At the PET-MAD-S 1.6 (machine-learned potential) level, potassium niobium oxide (#38) shows a volume of 13.1 A^3/atom. As measured, it has a volume of 12.94 Å³/atom (diffraction).